{"formula": "YScTaNbO8", "sg": "P2", "xc": "SCAN", "electron effective mass m* [m₀]": 2.29}
{"formula": "Y2Mo2Ge2C", "sg": "C2/m", "xc": "HSE06 hybrid DFT", "calculated band gap [eV]": 0.0}
{"formula": "Fe2Pd2Ni5", "sg": "C2/m", "xc": "HSE06 hybrid DFT", "ΔEf [eV/atom]": -0.2}
{"formula": "ordered In0.8Ga0.2As0.2Sb0.8", "sg": "Imm2", "case": "neutral Sb monovacancy (site 2 of 4), cell size N_atoms = 30", "xc": "r2SCAN meta-GGA", "average outward displacement of the defect's nearest neighbors [Å]": -0.224, "largest atomic shift in the host crystal [Å]": 1.168}
{"formula": "ordered K0.5Na0.5MgP", "sg": "P4mm", "case": "neutral native Mg interstitial, cell size N_atoms = 24", "xc": "PBE0-1/3", "calculated largest gap near EF [eV]": 1.125, "calculated ε(lowest unoccupied) − ε(highest occupied) [eV]": 0.875}
{"formula": "Ni4ZnO5(100) slab", "sg": "C2/m", "case": "d_slab = 12.8 Å", "xc": "r2SCAN meta-GGA", "remark": "not the ground state; doubtful", "E_vac − E_VBM [eV]": 5.1}
{"formula": "Sr2Sc2Bi2S(100) slab", "sg": "I4/mmm", "case": "d_slab = 9.7 Å", "xc": "HISS", "remark": "doubtful: it includes the strain energy of another functional's geometry", "surface energy σ [J m⁻²]": 0.6}
{"formula": "LiTlZnSe2(010) slab", "sg": "C2/m", "case": "d_slab = 4.1 Å", "xc": "GGA-PBEsol", "surface energy σ [J m⁻²]": 0.3}
{"formula": "RuPdGeSi(100) slab", "sg": "Pmn2_1", "case": "d_slab = 9.4 Å", "xc": "r2SCAN meta-GGA", "calculated band gap [eV]": 0.0}
{"formula": "IrPdGe2", "sg": "Pmn2_1", "xc": "PET-OMAD-S (machine-learned potential)", "GH [GPa]": 62.94, "VRH-averaged elastic modulus E [GPa]": 167.4, "Poisson's ratio νH in the Hill approximation": 0.330, "speed of sound (longitudinal, polycrystalline) [km/s]": 4.570, "polycrystalline transverse sound velocity [km/s]": 2.302, "ΘD (elastic) [K]": 308.1}
{"formula": "Rb2PdH4(100) slab", "sg": "I4/mmm", "case": "d_slab = 6.0 Å", "xc": "r2SCAN meta-GGA", "surface energy σ [J m⁻²]": 0.2}
{"formula": "Ta3Nb4Mn", "sg": "P4/mmm", "case": "(110) surface, 9.1 Å film", "xc": "HSE06 hybrid DFT", "remark": "doubtful: the cells may be in different spin or electronic states, so their differences needn't come from the stated change", "WF [eV]": 4.7}
{"formula": "BaPdGe3", "case": "(100)-oriented film, around 9 Å in thickness", "xc": "GGA-PBEsol", "remark": "doubtful", "near-Fermi-level density of states (DOS, window half-width ≈ 0.2 eV) [states/eV per atom]": 0.406}
{"formula": "rhombohedral BaTiO3", "sg": "R3m", "xc": "HSE06 hybrid DFT", "bulk modulus K [GPa]": 108, "experimental value": "bulk modulus = 124 GPa (rhombohedral perovskite, 175 K, high-pressure neutron powder diffraction)"}
{"formula": "rock-salt YS", "xc": "GGA-PBEsol", "near-Fermi-level density of states (DOS, window half-width ≈ 0.4 eV) [states/eV per atom]": 0.421}
{"formula": "La2Ni2Sn", "sg": "P4/mbm", "xc": "r2SCAN-L", "calculated band gap [eV]": 0.0}
{"formula": "Na2Pb2S3", "sg": "P-1", "case": "Sb-for-Pb substitution, substitution level 1/10", "xc": "r2SCAN+SOC", "calculated largest gap near EF [eV]": 1.140, "calculated ε(lowest unoccupied) − ε(highest occupied) [eV]": 0.000}
{"formula": "ScPtGa", "sg": "Pnma", "case": "Ta substituting for Sc, 1 in 8", "xc": "GGA-PBEsol", "near-Fermi-level density of states (DOS, window half-width ≈ 0.4 eV) [states/eV per atom]": 0.501}
{"formula": "SnPbS2", "sg": "Pmmm", "case": "neutral S monovacancy (next to 6 Sn), 24-atom supercell, referenced to the pure elements", "xc": "PET-MAD-S 1.6 (machine-learned potential)", "ΔEf [eV]": 2.5}
{"formula": "Sc3AuGa2(110) slab", "sg": "P4/mmm", "case": "d_slab = 7.2 Å", "xc": "GGA-PBEsol", "surface energy σ [J m⁻²]": 1.3}
{"formula": "BaRh2Zn2", "sg": "I4/mmm", "case": "neutral Rh monovacancy, 25-atom supercell, referenced to the pure elements", "xc": "r2SCAN meta-GGA", "ΔEf [eV]": 0.6}
{"formula": "Zr3TiIn3Se8", "sg": "R-3m", "case": "neutral Se on the Zr site, cell size N_atoms = 30", "xc": "vdW-DF3-opt1", "near-Fermi-level density of states (DOS, window half-width ≈ 0.4 eV) [states/eV per atom]": 0.378}
{"formula": "Ba2Pd6BAs", "sg": "R-3m", "case": "F-for-B substitution, substitution level 1/4", "xc": "r2SCAN meta-GGA", "near-Fermi-level density of states (DOS, window half-width ≈ 0.4 eV) [states/eV per atom]": 0.453}
{"formula": "Cu7Zn", "sg": "Fm-3m", "case": "neutral C interstitial, cell size N_atoms = 32", "xc": "r2SCAN meta-GGA", "near-Fermi-level density of states (DOS, window half-width ≈ 0.4 eV) [states/eV per atom]": 0.285}